First-principles data

* Au₃Al₄ [No. 220]: PBE net magnetic moment μ 0.00 μB/atom
* CoMnO₂(OH)₂ [No. 6]: r2SCAN formation energy from the elements -1.43 eV atom⁻¹
* Cs₃Fe₃O₂Cl₈ [No. 44]: r2SCAN+U calculated smallest valence-to-conduction band separation at the same k-point 2.84 eV
* Na2SrAs2 [I4/mmm]: r2SCAN net magnetic moment μ 0.00 μB/atom
* CaTiO₂(OH)₂ [No. 43]: r2SCAN+rVV10 calculated density 3.40 g/cm^3, E_hull (compound itself excluded from the hull) 70 meV atom⁻¹, cohesive energy 5.43 eV atom⁻¹
* double perovskite cesium sodium iron chloride: r2SCAN+rVV10 mean atomic volume 27.0 Å³/atom [observed: volume 27.64 Å³/atom (300 K, diffraction)]
* Si₂I₃Br₂ [No. 2]: r2SCAN+D4 mean atomic volume 39.3 Å³/atom
* LiNbBr₆ [No. 148]: HSE06 calculated smallest valence-to-conduction band separation at the same k-point 2.21 eV